First-principles data

Calculations on a two-dimensional crystal of rhombohedral BiSbSe2Te in R3m (thickness of 2 layers) with HSE06@PBE yield a calculated smallest direct gap of 0.964 eV. In the lab, bulk BiSbSe2Te (tetradymite solid solution, R-3m) shows a band gap of 0.3 eV (77 K, scanning tunneling spectroscopy). Calculations on tetragonal SnGeO4 in P-421m with PBE0@PBE yield a calculated smallest direct gap of 3.522 eV.